{"formula": "TaCuN2", "sg": "P4/mmm", "xc": "RPA@r2SCAN", "enthalpy of formation [eV atom⁻¹]": -0.32}
{"formula": "CuPt2W", "sg": "P4/mmm", "xc": "GGA-PBEsol", "average volume per atom [Å3/atom]": 14.2}
{"formula": "SnAlNaTeSe3", "sg": "P1", "case": "at 6 GPa", "xc": "TASK", "calculated electronic band gap [eV]": 2.36}
{"formula": "RuAl2", "sg": "Pmmm", "xc": "DFT-LDA", "average DOS within approximately ±0.2 eV of the Fermi level [states/eV per atom]": 0.191}
{"formula": "AgKF6", "sg": "R-3m", "xc": "r²SCAN", "remark": "doubtful: two programs disagree under PBEsol", "average volume per atom [Å3/atom]": 14.9}
{"formula": "SnInZr", "sg": "Cmcm", "xc": "r2SCAN+SOC", "average volume per atom [Å3/atom]": 22.7}
{"formula": "In2Sr2O5", "sg": "I-42m", "xc": "r2SCAN+D4", "average volume per atom [Å3/atom]": 16.0, "expt.": "In2Sr2O5 (Ima2): volume = 15.46 Å³/atom (diffraction)"}
{"formula": "RhTaNb2", "sg": "P4/mmm", "xc": "HSE", "remark": "without LO-TO splitting", "highest-frequency Γ mode without LO–TO splitting [cm⁻¹]": 224}
{"formula": "Cu2CoBr4", "sg": "I-42m", "xc": "HSE", "enthalpy of formation [eV atom⁻¹]": -0.78}
{"formula": "Sc3Se2S", "sg": "Cmcm", "xc": "r2SCAN+rVV10", "average DOS within approximately ±0.4 eV of the Fermi level [states/eV per atom]": 0.619}
{"formula": "Zn2Pb3SeTe4", "sg": "R3m", "xc": "GGA-PBEsol", "remark": "without LO-TO splitting", "highest-frequency Γ mode without LO–TO splitting [cm⁻¹]": 141}
{"formula": "La2Zn", "sg": "Cmcm", "xc": "HSE", "remark": "without LO-TO splitting", "highest-frequency Γ mode without LO–TO splitting [cm⁻¹]": 124}
{"formula": "AlNaPH", "sg": "P63mc", "case": "at 2.5 GPa", "xc": "r²SCAN", "static dielectric constant ε_0": 8.6}
{"formula": "AuRbI2", "sg": "P63/mmc", "xc": "r²SCAN", "average volume per atom [Å3/atom]": 61.4}
{"formula": "NiInLa2B2N2", "sg": "P-4m2", "xc": "DFT-LDA", "calculated electronic band gap [eV]": 0.00}
{"formula": "Nb2Pt", "sg": "I4/mcm", "xc": "PET-OMat-S (machine-learned potential)", "average volume per atom [Å3/atom]": 17.8}
{"formula": "Sc2Lu2N2O3", "sg": "Cm", "xc": "r2SCAN+D3(BJ)-ATM", "remark": "doubtful: it includes the strain energy of another functional's geometry", "ΔH_mix relative to Lu4N2O3 (C2/m) and Sc4N2O3 (C2/m) [meV/atom]": 13.58}
{"formula": "PbMg4SiO8", "sg": "P3m1", "xc": "GGA-PBEsol", "remark": "without LO-TO splitting", "highest-frequency Γ mode without LO–TO splitting [cm⁻¹]": 871}
{"formula": "Pb5SSe3Te", "sg": "I4mm", "case": "-2.25% uniaxial strain along [001], other dimensions held", "xc": "r²SCAN", "lowest zone-center optical phonon frequency (negative if imaginary) [cm⁻¹]": -60.82}
{"formula": "CuMo3", "sg": "Pm-3n", "xc": "EAM (force field)", "bulk elastic modulus [GPa]": 198}
{"formula": "AlIr2Nb", "sg": "Fm-3m", "xc": "r²SCAN", "calculated electronic band gap [eV]": 0.00}
{"formula": "Pd", "case": "+1.5% biaxial strain in the (111) plane", "xc": "rMS-RPBEl", "average volume per atom [Å3/atom]": 15.0, "expt.": "unstrained Pd (Fm-3m): volume = 14.75 Å³/atom (diffraction)"}
{"formula": "SnCsSb", "sg": "P3m1", "xc": "optB86b-vdW", "average volume per atom [Å3/atom]": 40.9}
{"formula": "SnZrYC", "sg": "P-3m1", "xc": "PET-OMat-S (machine-learned potential)", "average volume per atom [Å3/atom]": 20.2}